TbMnSi (P4/nmm): calculated and measured properties

Volume. Experiment gives 19.09 Å³/atom (diffraction). Calculations give 19.38 Å³/atom with r2SCAN.